Calculated properties

Task: estimate the DFT-PBEsol result for Bi incorporated on the Sn sublattice in SnSrS₃ (Pnma) (1 out of 8).
Answer: cell length a 8.066 Å, b 3.904 Å, lattice parameter c 14.18 Å, mean dopant–neighbour distance over the 6 closest atoms 2.734 Å and atomic volume change ΔΩ/Ω_0 0.822 %

Q: What does DFT-PBEsol give for BiS2 (C2/m)?
A: The cell length a is 15.77 Å, the b is 3.995 Å, the lattice parameter c is 11.21 Å, the density is 6.524 g/cm³, the average nearest-neighbor distance ⟨d_NN⟩ is 2.462 Å and the β (conventional cell) is 128.0 degrees.

Experiment gives BiReO4 (Cmcm) a = 3.839, b = 14.914, c = 5.534 Å (diffraction, on the paper's own axes).
Task: estimate the DFT (LDA) result for BiReO₄ (Cmcm).
Answer: cell length a 3.831 Å, b 14.96 Å and lattice parameter c 5.468 Å

Q: What does DFT (LDA) give for Bi incorporated on the Si sublattice in WSiC₂ (P6₃mc) (5.56% Bi-doped)?
A: The cell length a is 3.080 Å, the lattice parameter c is 11.20 Å, the mean dopant–neighbour distance over the 4 closest atoms is 2.250 Å and the atomic volume change ΔΩ/Ω_0 is 1.499 %.

Task: estimate the DFT-PBE result for Sb substituting for Ge in Zn2SnGeO6 (R3) (1 in 4).
Answer: cell length a 5.270 Å, lattice parameter c 13.97 Å, mean dopant–neighbour distance over the 6 closest atoms 2.033 Å and atomic volume change ΔΩ/Ω_0 3.286 %

Q: What does PBE+D3(BJ) give for P incorporated on the S sublattice in NbSSe (R3m) (25% P-doped)?
A: The cell length a is 3.401 Å, the lattice parameter c is 17.78 Å, the mean dopant–neighbour distance over the 3 closest atoms is 2.439 Å and the atomic volume change ΔΩ/Ω_0 is 0.580 %.

Task: estimate the DFT-PBE result for Mg₄S₂SeTe (P3m1).
Answer: cell length a 4.215 Å and lattice parameter c 13.82 Å

Q: What does DFT (LDA) give for Fe incorporated on the Re sublattice in Re₂B (I4/mcm) (1 out of 16)?
A: The cell length a is 5.454 Å, the lattice parameter c is 4.511 Å, the mean dopant–neighbour distance over the 15 closest atoms is 2.625 Å and the atomic volume change ΔΩ/Ω_0 is -1.486 %.